compound  symmetry  case  functional  work function [eV]  experiment
Na2PdAs2(100) surface  No. 63  9.0 Å thick film  DFT (PBEsol)  3.6  -
rock-salt InSe  Fm-3m  (110) surface, 6.3 Å film  PW91  4.6  InSe (R3m): work function 4.5 eV ((001) face, XPS secondary-electron cutoff)
WMoTe4  Pmn21  sheet, 1 layer  PBE+D3(BJ)  4.4  -
Al2MnCu(110) surface  No. 123  5.9 Å thick film  DFT (r2SCAN)  4.7  -
europium monoxide(001) surface  No. 225  5.1 Å thick film  DFT (PBE)  2.5  EuO (Fm-3m): work function 2 eV
PbSn(100) surface  No. 51  7.1 Å thick film  PBE+SOC  4.1  -
CoCuSi2(010) surface  No. 26  5.7 Å thick film  DFT (PBEsol)  4.1  -
lanthanum aluminum germanide  -  (110)-cut slab, ~8 Å thick  DFT (PBEsol)  3.6  -